DFT results

Formula & Symmetry & Case & Method & Cell volume per atom [A^3/atom] & expt. \\
\hline
Al$_{3}$As$_{7}$Ga$_{3}$In & R3m, #160 & -2.25% biaxial strain in the (0001) plane & r²SCAN+D4 & 22.5 & - \\
Al3Sc2In2N7 & I4/mmm & - & DFT (PBEsol) & 10.6 & - \\
As$_{3}$Hf$_{8}$Ni$_{4}$P & Cm, #8 & +1.5% biaxial strain in the (001) plane & DFT (PBEsol) & 16.7 & - \\
Cl (elemental chlorine) & Cmce, #64 & at 6 GPa & r²SCAN+D3(BJ) & 20.3 & Cl (Cmce) at ambient pressure: volume 27.53 Å³/atom (22 K, diffraction) \\
Hf2NbIn & Cmcm & - & r²SCAN+SOC & 20.6 & - \\
Mo$_{3}$Se$_{6}$SnTe$_{2}$ & P3m1, #156 & at 4.5 GPa & rev-vdW-DF2 & 20.9 & - \\
CdHg2S2Se & R3m & - & PET-OMAD-S (machine-learned potential) & 26.2 & - \\
CdO$_{2}$Zn & Pmmm, #47 & at 8 GPa & HSE06+D3 & 10.9 & - \\
InN$_{5}$Sc$_{4}$ & I4/m, #87 & -1.5% biaxial strain in the (001) plane & PET-OMat-S (machine-learned potential) & 11.6 & - \\
CuTa$_{4}$ & I4/m, #87 & - & HISS+SOC & 17.1 & - \\
V8Zn & I4/mmm & +1% uniaxial strain along [100] & DFT (PBEsol) & 13.1 & - \\
ZnTi2Te4 & C2/m & - & DFT (PBEsol) & 23.6 & - \\